Simulation summary

Task: estimate the HSE06 result for a neutral La-site vacancy (next to 2 Ir) in orthorhombic La$_{5}$IrGa$_{2}$ (Pbam) (pure-element reservoirs, 32-atom supercell) (remark: doubtful: it includes the strain energy of another functional's geometry).
Answer: E$_{f}$ 1.9 eV

Task: estimate the HSE06 result for triclinic RbSe$_{3}$ (P$\bar{1}$).
Answer: formation energy -0.6 eV/atom

Task: estimate the r2SCAN result for Cu on the Au site (11-fold site) in hexagonal Au$_{2}$Zn$_{3}$Sn$_{2}$ (P6$_{3}$/mmc) (site fraction 1/12).
Answer: electronic DOS in a window of about ±0.4 eV centered on the Fermi energy 0.311 states/eV per atom

Task: estimate the BEEF-vdW result for La4SOSe4 (#38).
Answer: median ħω of optical transitions 4.986 eV

Q: What does HSEsol give for TaBSe (R-3m)?
A: The electronic DOS in a window of about ±0.2 eV centered on the Fermi energy is 0.130 states/eV per atom.

Q: What does HSE06 give for the (110) surface of RhPt2Al3 (P4/mmm) (4.1 Å film)?
A: The work function Φ is 4.9 eV.

Task: estimate the r²SCAN+D3(BJ) result for a (010)-oriented orthorhombic YNbN$_{2}$O surface (Pmc2$_{1}$) (12.3-Å-thick slab).
Answer: surface formation energy 1.2 J m-2

Task: estimate the r2SCAN result for a neutral Al-site vacancy (site 2 of 2) in trigonal ordered Ga$_{0.75}$Al$_{0.25}$As$_{0.125}$Sb$_{0.875}$ (P3m1) (48-atom supercell) (remark: doubtful).
Answer: total spin magnetic moment of the cell 0.458 μ_B and largest atomic spin magnetic moment 0.067 μ_B

Task: estimate the r2SCAN result for TiRh2Co (C2/m) (remark: doubtful).
Answer: C$_{44}$ 126.0 GPa, ν$_{VRH}$ 0.308, v$_{L}$ (polycrystal) 6.005 km/s, speed of sound (shear waves, polycrystal) 3.163 km/s and Θ$_{D}$ (elastic) 441.9 K

Task: estimate the r²SCAN+rVV10 result for a neutral Te-on-W antisite defect (next to 6 Te) in orthorhombic ordered W$_{0.5}$Mo$_{0.5}$Se$_{0.5}$Te$_{1.5}$ (Pmm2) (24-atom supercell).
Answer: avg. 1NN radial relaxation around the defect (+ outward, − inward) 0.291 Å and maximum displacement of a host atom from its unrelaxed position 0.662 Å

Q: What does HSE12s give for a (0001)-oriented rhombohedral Ag$_{2}$ZrCl$_{6}$ surface (R$\bar{3}$) (5.8-Å-thick slab)?
A: The ionization energy is 8.3 eV.

Q: What does SCAN+rVV10 give for trigonal GaGeTe$_{3}$ (P$\bar{3}$1m)?
A: The mean atomic volume is 30 Å³/atom.

Task: estimate the MACE-MPA-0 (machine-learned potential) result for a (010)-oriented orthorhombic Ca$_{3}$Ga$_{2}$Ge$_{2}$ surface (Immm) (6.7-Å-thick slab).
Answer: surface formation energy 0.8 J m-2

Task: estimate the PBEsol result for Bi on the Te site (next to 2 V and 1 Zr) in a sheet of Zr$_{2}$VS$_{4}$Te$_{2}$ (site fraction 1/6).
Answer: electronic DOS in a window of about ±0.4 eV centered on the Fermi energy 0.484 states/eV per atom, spin polarisation near the Fermi level 33.56 %, total spin magnetic moment of the cell 2.961 μ_B and largest atomic spin magnetic moment 1.061 μ_B

Q: What does PBEsol give for orthorhombic Mg$_{2}$NiS$_{4}$ (Imma)?
A: The formation energy is -0.8 eV/atom.

Q: What does PBEsol give for a (001)-oriented monoclinic Rh$_{3}$Ni$_{2}$CuAl$_{6}$ surface (C2/m) (18.7-Å-thick slab)?
A: The surface formation energy is 1.8 J m-2.

Q: What does LDA give for a (110)-oriented orthorhombic antimony thiophosphate surface (C222$_{1}$) (5.4-Å-thick slab)?
A: The ionization energy is 6.1 eV.

Task: estimate the TM result for monoclinic Sc$_{2}$Mo$_{2}$Cr$_{7}$Co (P2$_{1}$) (middle one of the dopant pairs) (remark: doubtful: it includes the strain energy of another functional's geometry).
Answer: binding energy E$_{b}$ of the defect pair (negative for attraction) -0.150 eV

Task: estimate the HSE06 result for trigonal GdAl$_{2}$Si$_{2}$ (P$\bar{3}$m1).
Answer: theoretical bandgap 0.0 eV

Measurements on Na2TiF6 (P-3m1) find a volume of 13.93 Å³/atom (diffraction).
Task: estimate the HSE06 result for trigonal sodium hexafluorotitanate (P$\bar{3}$1m).
Answer: mean atomic volume 13 Å³/atom

Task: estimate the HSE06 result for Pb on the Si site in orthorhombic RuPdGeSi (Pmn2$_{1}$) (site fraction 1/8).
Answer: theoretical energy separation between the highest filled and lowest empty states 0.173 eV

Q: What does HISS give for tetragonal ordered ZnS$_{0.8}$Te$_{0.2}$ (I$\bar{4}$)?
A: The theoretical direct gap E$_{g}$,dir is 3.353 eV and the directional harmonic mean hole mass ⟨1/m$_{h}$*⟩⁻¹ is 0.438 m0.

Q: What does r²SCAN-L give for orthorhombic LaBiIn$_{2}$O$_{6}$ (Pmn2$_{1}$)?
A: The theoretical bandgap is 3.1 eV.

Task: estimate the PBEsol result for the (11-20) surface of Zn3S2Se (P3m1) (3.9 Å film).
Answer: electron affinity (EA) 3.3 eV